r²SCAN predicts that TaPb2 intermetallic [Fddd, #70] has a ρ of 13.61 g/cm³, a mean NN distance of 2.948 angstrom, a unit cell dimension a of 5.860 angstrom, a unit-cell edge length b of 9.987 angstrom, a c lattice constant of 19.86 angstrom and an average nearest-neighbor distance at the 15-coordinate Pb site of 3.463 angstrom. PBEsol gives PbBi3Fe3TiO12 [R3, #146] a magnetic moment per atom of 0.6 Bohr magnetons per atom. PBEsol gives Ca2FeRu3Si2P2 [Iba2, #45] a formation energy of -0.8 eV per atom. r2SCAN-L predicts that hafnium molybdenum tin selenide (HfMoSn2Se8) [C2/m, #12] (biaxially strained by -2.25% in the (010) plane) has a magnetic moment per atom of 0.0 Bohr magnetons per atom. SevenNet-0 (machine-learned potential) gives Mn5B2Ga [I4/mcm, #140] a volume of 11 A^3/atom. HSE06 predicts that strontium carbide (Sr3C) [Cmme, #67] (lattice parameters set to Ba3C values) has a computed E_gap of 0.0 eV. HSE06 gives Hg2Cd4S3Se3 [P3m1, #156] (biaxially strained by +0.8% in the (0001) plane) a unit cell dimension a of 4.300 angstrom, a c lattice constant of 20.75 angstrom, a ρ of 5.919 g/cm³, a mean NN distance of 2.594 angstrom, a minimum first-shell distance around S of 2.554 angstrom and a longest S bond length in the first coordination shell of 2.602 angstrom. HSE06 predicts that UNi4In intermetallic [F-43m, #216] has a magnetic moment per atom of 0.6 Bohr magnetons per atom. HSE06 predicts that hexagonal gadolinium sesquioxide [P-3m1, #164] (+1.5% (10-10) biaxial strain, out-of-plane dimension fixed) has a highest spin moment of any atom of 6.846 μB. PBEsol+DMFT predicts that YRh2Zn3 intermetallic [P6/mmm, #191] has a largest persistent d-electron local moment in the paramagnet of 0.045 μB, a highest instantaneous on-site magnetic moment of the d electrons of 1.066 μB and a quasiparticle mass enhancement 1/Z of 1.054. r²SCAN gives TiOsFeAl intermetallic [F-43m, #216] (biaxially strained by +2.4% in the (001) plane) an electronic density of states near the Fermi level (within about 0.2 eV) of 0.729 states/eV per atom, a mean magnitude of the group velocity on the Fermi surface of 2.365 10⁵ m/s, a spin polarization ratio near the Fermi energy of -78.97 %, a highest spin moment of any atom of 1.601 μB, an orbital magnetic moment of the most magnetic element of 0.089 μB and a strain energy per atom of 14.30 meV atom⁻¹. PET-OMat-S (machine-learned potential) predicts that magnesium tin telluride (Mg4SnTe5) [Imm2, #44] has a formation energy of -0.7 eV per atom. HSE06 predicts that cesium selenide (Cs2Se5) [C2/m, #12] (remark: doubtful) has a harmonic average of the effective mass of holes over crystal directions of 0.777 m_0. r²SCAN gives ordered Ba0.5Sr0.5Cd [R3m, #160] (lattice parameters set to BaSrZn2 values) a computed E_gap of 0.0 eV. r²SCAN predicts that Ti3Pd13 [P-6m2] (remark: doubtful: it includes the strain energy of another functional's geometry) has a formation energy of -0.5 eV per atom. mBEEF predicts that CrPt5 [P4/mmm] has an electronic density of states near the Fermi level (within about 0.2 eV) of 1.130 states/eV per atom, a spin polarization ratio near the Fermi energy of 19.93 % and a highest spin moment of any atom of 2.725 μB. PBEsol predicts that In7N2PAs4 [Imm2] (at 4.5 GPa) has a volume of 22 A^3/atom. PBEsol+D3(BJ) predicts that C4O6 [P21/c, #14] has a conduction-band effective mass of 0.77 m_0. optB88-vdW gives Ir3Co4Rh intermetallic [P4mm, #99] (under an applied pressure of 6 GPa) a computed E_gap of 0.0 eV. revTPSS predicts that Li3Sc3Pd2PtSi3 [Imm2, #44] has a conduction-band effective mass of 1.00 m_0. r2SCANh gives Na2MnF6 [P-31m] (spins alternating (0001) planes) a volume of 12 A^3/atom. Experimentally, MgV2O6 (C2/m) has a = 9.28, b = 3.501, c = 6.731 Å (powder, X-ray diffraction, on the paper's own axes). r²SCAN predicts that magnesium metavanadate [C2/m, #12] has a unit cell dimension a of 9.740 angstrom, a unit-cell edge length b of 3.449 angstrom, a c lattice constant of 7.011 angstrom and a mean NN distance of 1.737 angstrom. LDA gives BaYSe2Cl [P4/mmm, #123] a softest optical mode frequency at q = 0 (negative if unstable) of -59.85 1/cm. LDA gives V3Mn2ReCo3Pt3 [P-1, #2] a magnetic moment per atom of 0.3 Bohr magnetons per atom. LDA gives strontium copper manganese germanide (SrCuMnGe2) [I-4m2, #119] an orbital magnetic moment of the most magnetic element of 0.019 μB, a ν_VRH of 0.251, a longitudinal wave velocity of the polycrystalline aggregate of 4.745 km/s, a transverse wave speed cT in a polycrystalline solid of 2.736 km/s and a θD from the mean sound velocity of 347.4 K. EAM (force field) predicts that TaWAl10 intermetallic [P312, #149] (remark: without LO-TO splitting) has an ω_max(Γ) of 285 1/cm. PBEsol predicts that Nb3Al2 intermetallic [P4/mbm, #127] has a formation energy of -0.3 eV per atom. r²SCAN predicts that AgFe2SbTe4 [Ama2] (remark: not the ground state) has a magnetic moment per atom of 1.0 Bohr magnetons per atom. r²SCAN gives Pb2SnTiO6 [P4/mmm] (remark: doubtful) a conduction-band effective mass of 0.77 m_0. r2SCAN+D3(BJ) predicts that HfS2Br2 [C2/m, #12] has a volume of 26 A^3/atom. PBEsol predicts that CoPt2Pd5 intermetallic [I4/mmm, #139] has a volume of 14 A^3/atom. r²SCAN predicts that Bi2AsSeCl [I-4m2] has a unit cell dimension a of 4.598 angstrom, a c lattice constant of 13.22 angstrom, a ρ of 7.218 g/cm³, a mean NN distance of 3.001 angstrom, a minimum first-shell distance around Se of 3.639 angstrom and a longest Se bond length in the first coordination shell of 4.025 angstrom.